With GGA-PBE, we obtain for Au (space group Im-3m) a density of states within about 0.4 eV of the Fermi level of 0.285 states/eV per atom, an elastic constant C11 of 130.2 GPa, an elastic constant C12 of 139.6 GPa and an elastic constant C44 of 53.90 GPa. Calculations on Al2AsBi (space group P3m1) with B3LYP (remark: doubtful: the run may have ended in a false, metastable or unconverged electronic or spin state) yield a calculated band gap of 0.00 eV. With SevenNet-l3i5 (machine-learned potential), we obtain for a neutral gallium-on-indium antisite defect (site 3 of 5) in In5GaP6 (space group P3m1, trigonal) (vs. pure elements, 36 atoms/cell) a formation energy of -0.38 eV. With MACE-MPA-0 (machine-learned potential), we obtain for PtCu5 (space group C2/m, monoclinic) a volume of 12.7 Å³ per atom. With GGA-PBEsol, we obtain for VMoN2 (space group P-3m1, trigonal) a density of states within about 0.2 eV of the Fermi level of 0.465 states/eV per atom and a mean Fermi velocity of 5.011 10⁵ m/s. With GGA-PBEsol, we obtain for the (0001) surface of Sr3CrN3 (space group P63/m) (13.1 Å film) (remark: doubtful) a work function of 2.53 eV. With vdW-DF-cx, we obtain for Co3Ni (space group P4/mmm, tetragonal) a formation energy of 0.01 eV per atom. With WC, we obtain for boron on the carbon site (site 2 of 3) in ordered Ta0.8Nb0.2C (space group R-3m, rhombohedral) (x_B = 20%) a density of states within about 0.4 eV of the Fermi level of 0.326 states/eV per atom. With MACE-MPA-0 (machine-learned potential), we obtain for Ta2NbWCo12 (space group I4/mmm, tetragonal) a formation energy of -0.17 eV per atom. With GGA-PBEsol, we obtain for a neutral Y vacancy in YScInN3 (space group P3m1) (24-atom cell, from the pure elements) a formation energy of 8.64 eV. Calculations on the wurtzite GaP(10-10) surface (space group P6_3mc, hexagonal) (10.0 Å slab) with r2SCAN+D3(BJ) yield a calculated smallest direct gap of 1.812 eV. In the lab, GaP (P63mc) shows a band gap of 2.19 eV (nanostructure, film, 10 K, photoluminescence excitation). Calculations on an ultrathin sheet of InGaSeTe (space group R3m, rhombohedral) (1-layer) with r2SCAN+D3(BJ) yield a hole mass (harmonic mean over directions) of 2.971 m_e. Calculations on Al2InP2As (space group Cm, monoclinic) with PBE+D3(BJ) (remark: doubtful: it includes the strain energy of another functional's geometry) yield an energy of mixing from In3P2As and Al3P2As in the Cm structure of 13.76 meV/atom. Calculations on arsenic on the selenium site (site 3 of 4) in TaNbW2Se8 (space group Pmm2, orthorhombic) (1-in-16 replacement) with PBE+D3(BJ) yield a substitution energy of 1.67 eV. With GGA-PBE, we obtain for wolframite-type ScTaO4 (space group P2/c) a volume of 12.0 Å³ per atom. Calculations on the Sr2RuNbO6(100) surface (space group I4/m, tetragonal) (8.4 Å slab) with GGA-PBEsol yield a surface energy of 1.41 J/m². Calculations on an ultrathin sheet of HfZrP2I2 with r²SCAN yield an electron affinity of 4.33 eV. With revPBE, we obtain for a thin film exposing the (110) face of ScN (about 10 Å thick, with tantalum in place of the outermost scandium) a density of states within about 0.2 eV of the Fermi level of 0.473 states/eV per atom. Calculations on S substituting for Se (site 1 of 3) in nevskite (BiSe) (space group P-3m1) (1 in 18) with PBE+D3(BJ) yield a substitution energy of -0.08 eV. With PET-OMAD-S (machine-learned potential), we obtain for a neutral tin vacancy in Li4Mg2PbSn (space group R-3m, rhombohedral) (vs. pure elements, 32 atoms/cell) a formation energy of 1.94 eV. Calculations on Pt3AuAg (space group P-1) with PET-OMat-S (machine-learned potential) yield a volume of 16.4 Å³ per atom. With LDA, we obtain for a neutral Bi vacancy in KBiS2 (space group R-3m) (28-atom cell, from the pure elements) (remark: doubtful: it includes the strain energy of another functional's geometry) a formation energy of 4.97 eV. With HSE06@PBE, we obtain for an ultrathin sheet of ordered W0.5Mo0.5Se2 (space group Pmma, orthorhombic) (thickness of 2 layers) a calculated smallest direct gap of 1.793 eV. In the lab, bulk W0.5Mo0.5Se2 (alloy, P63/mmc) shows a smallest direct gap of 1.56 eV (optical absorption at room temperature). With GGA-PBEsol, we obtain for the α-WB(110) surface (space group I4_1/amd, tetragonal) (6.6 Å slab) a work function of 4.71 eV.